Computed values

AlGaSb2O8 [P2], -1% biaxial strain in the (001) plane; r²SCAN+rVV10; average volume per atom 10.1 Å^3/atom
K3Sb [P63/mmc]; HSE; average volume per atom 43.3 Å^3/atom; vs lab value: volume = 42.02 Å³/atom (diffraction)
BaSrSn2Te4 (barium strontium tin telluride) [P2/m, no. 10]; r²SCAN; average volume per atom 36.9 Å^3/atom
Sr4SbTe2Cl [I4/mmm, no. 139], ε_biax = +1.2% in the (100) plane; TM; average volume per atom 36.1 Å^3/atom
SrMgAu2Si2 (strontium magnesium gold silicide) [P-3m1, no. 164]; r²SCAN+rVV10; average volume per atom 20.1 Å^3/atom
NbMo5W2 intermetallic [P-4m2, no. 115]; PET-OMat-S (machine-learned potential); average volume per atom 16.5 Å^3/atom
ScPtNiZn [F222]; GGA-PBEsol; average volume per atom 14.3 Å^3/atom
IrSiTe [P2_1/c, no. 14]; PET-MAD-S 1.6 (machine-learned potential); average volume per atom 19.4 Å^3/atom
AgHgInS3 (silver mercury indium sulfide) [Cm, no. 8]; r²SCAN; average volume per atom 25.1 Å^3/atom
Ga4As3Sb [I-42m, no. 121]; GGA-PBEsol; average volume per atom 24.0 Å^3/atom
Hf2Rh intermetallic [P-3m1, no. 164]; GGA-PBEsol; average volume per atom 17.9 Å^3/atom
RbO [Cmce]; r²SCAN; average volume per atom 22.0 Å^3/atom
InGa3PAs3 [Pmm2, no. 25]; HSE; average volume per atom 23.6 Å^3/atom
Rb3TeH [Pm-3m, no. 221]; WC; average volume per atom 33.5 Å^3/atom
Ta2Fe2MoNi intermetallic [C2/m, no. 12]; GGA-PBEsol; average volume per atom 13.4 Å^3/atom
Sc2Se3 [Immm], +1% uniaxial strain along [010]; SCAN+rVV10; average volume per atom 24.4 Å^3/atom
Sc2InGaN4 (scandium indium gallium nitride) [P4mm, no. 99]; HSE; average volume per atom 11.3 Å^3/atom
Mg5SSe4 [I4/mmm, no. 139]; LC-ωPBE; average volume per atom 19.4 Å^3/atom
LiHg2BSe4 [I-4], -3% biaxial strain in the (001) plane; optB88-vdW; average volume per atom 23.4 Å^3/atom
Mg3CdO4 (magnesium cadmium oxide) [Cmmm, no. 65], at 5 GPa; r²SCAN; average volume per atom 10.0 Å^3/atom
Au4Si (gold silicide) [Im-3m, no. 229]; r²SCAN; average volume per atom 19.4 Å^3/atom
Zr3S2Se4 [P-3m1, no. 164], ε_biax = -2% in the (0001) plane; rVV10; average volume per atom 24.4 Å^3/atom
CaIr2SiPb [I4mm, no. 107]; HSE12s; average volume per atom 19.6 Å^3/atom
BeMgSe2 (beryllium magnesium selenide) [I-42d, no. 122]; r²SCAN; average volume per atom 21.3 Å^3/atom